{"formula": "ZnGa2Se4", "sg": "Fd-3m", "experiment": "ZnGa2Se4 (defect stannite, I-42m): bulk modulus 47 GPa (powder, 300 K, high-pressure X-ray diffraction)", "xc": "MACE-MPA-0+D3(BJ) (machine-learned potential)", "compression modulus [GPa]": 77}
{"formula": "TiPdSi", "sg": "P-62m", "xc": "PET-MAD-S 1.6 (machine-learned potential)", "compression modulus [GPa]": 170}
{"formula": "Fr2MgS2", "sg": "Ibam", "xc": "PET-MAD-S 1.6 (machine-learned potential)", "compression modulus [GPa]": 23}
{"formula": "Ga2Ge2TeS", "sg": "P2/m", "xc": "PET-OMat-S+D3(BJ) (machine-learned potential)", "compression modulus [GPa]": 39}
{"formula": "Sr4CaAl9", "sg": "R-3m", "xc": "HSE06", "compression modulus [GPa]": 45}
{"formula": "Cu8In", "sg": "Immm", "xc": "PET-MAD-S 1.6 (machine-learned potential)", "compression modulus [GPa]": 122}
{"formula": "LiCu3", "sg": "R-3m", "xc": "r2SCAN", "compression modulus [GPa]": 108}
{"formula": "BaAg2Al", "sg": "R-3m", "xc": "PBEsol", "compression modulus [GPa]": 46}
{"formula": "Mg4SnTe2Se3", "sg": "Cm", "xc": "PET-OMat-S (machine-learned potential)", "compression modulus [GPa]": 31}
{"formula": "CaTl2Br4", "sg": "C2/m", "xc": "PBEsol", "compression modulus [GPa]": 13}
{"formula": "Ta8Co3NiAl12", "sg": "R-3m", "xc": "EAM (force field)", "remark": "doubtful: it relaxed to a cell whose proportions differ from the given one's by over 8%", "compression modulus [GPa]": 126}
{"formula": "ordered Zn0.5Cd1.5GaNO2", "sg": "P1", "xc": "SevenNet-l3i5 (machine-learned potential)", "compression modulus [GPa]": 122}
{"formula": "TaV5CrGa", "sg": "Pmm2", "xc": "PBEsol", "compression modulus [GPa]": 200}
{"formula": "ordered Hg0.5Zn0.5S0.75Se0.25", "sg": "Cm", "xc": "SevenNet-0 (machine-learned potential)", "compression modulus [GPa]": 52}
{"formula": "Cs2CaClI3", "sg": "Immm", "xc": "PBEsol", "compression modulus [GPa]": 15}
{"formula": "Ti5Fe4Ga", "sg": "P4/mmm", "xc": "SevenNet-0 (machine-learned potential)", "compression modulus [GPa]": 133}
{"formula": "ordered Cu2Sn0.5Ge0.5Te3", "sg": "Cm", "xc": "PET-MAD-S 1.6 (machine-learned potential)", "compression modulus [GPa]": 51}
{"formula": "SrPdO3", "sg": "Cmcm", "xc": "r2SCAN", "compression modulus [GPa]": 153}
{"formula": "Nb8Au", "sg": "I4/mmm", "xc": "PBEsol", "compression modulus [GPa]": 190}
{"formula": "ordered NbMo0.5W2.5", "sg": "Immm", "xc": "PBEsol", "compression modulus [GPa]": 281}
{"formula": "InGaAl4Sb2As4", "sg": "Cm", "xc": "PET-OMAD-S (machine-learned potential)", "compression modulus [GPa]": 58}
{"formula": "LiBa2AlS4", "sg": "P21/m", "xc": "PET-OMat-S (machine-learned potential)", "compression modulus [GPa]": 42}
{"formula": "NaAuC2", "sg": "P4/mmm", "xc": "r2SCAN", "compression modulus [GPa]": 52}
{"formula": "ZrTi3Mn2", "sg": "P4/mmm", "xc": "PBEsol", "compression modulus [GPa]": 145}
{"formula": "Zr2VCoCu2", "sg": "C2/m", "xc": "PBEsol", "compression modulus [GPa]": 161}
{"formula": "Tl2GeF6", "sg": "Fm-3m", "xc": "PET-MAD-S 1.6 (machine-learned potential)", "compression modulus [GPa]": 22}
{"formula": "ordered Rb0.8K0.2F", "sg": "I4/m", "xc": "PBEsol", "compression modulus [GPa]": 30}
{"formula": "WTi2VC4", "sg": "C2/m", "xc": "PET-OMAD-S (machine-learned potential)", "compression modulus [GPa]": 275}
{"formula": "Ta3In2Se6", "sg": "R32", "xc": "PBEsol", "compression modulus [GPa]": 56}
{"formula": "Pt3Ag5", "sg": "Cmmm", "xc": "SevenNet-l3i5 (machine-learned potential)", "compression modulus [GPa]": 133}
{"formula": "Ca10LiIn", "sg": "P-1", "xc": "PET-OMat-S (machine-learned potential)", "compression modulus [GPa]": 18}
{"formula": "MnFeB8", "sg": "P2/m", "xc": "PBEsol", "compression modulus [GPa]": 290}